Computed values

FeS (iron monosulfide) in P4/nmm, ε_biax = -0.8% in the (001) plane
functional: LDA
volume: 14.9 Å³/atom
observed: unstrained FeS (P4/nmm): volume = 17.03 Å³/atom (298 K, diffraction)

AlFe3Si in Pm-3m
functional: PBEsol
volume: 14.0 Å³/atom

Ruddlesden-Popper Sr2TiO4 in I4/mmm, -1% uniaxial strain along [100]
functional: PET-OMat-S (machine-learned potential)
volume: 13.9 Å³/atom
observed: unstrained Sr2TiO4 (I4/mmm): volume = 13.58 Å³/atom (diffraction)

Cd4Se3Te in P3m1
functional: PBE
volume: 31.1 Å³/atom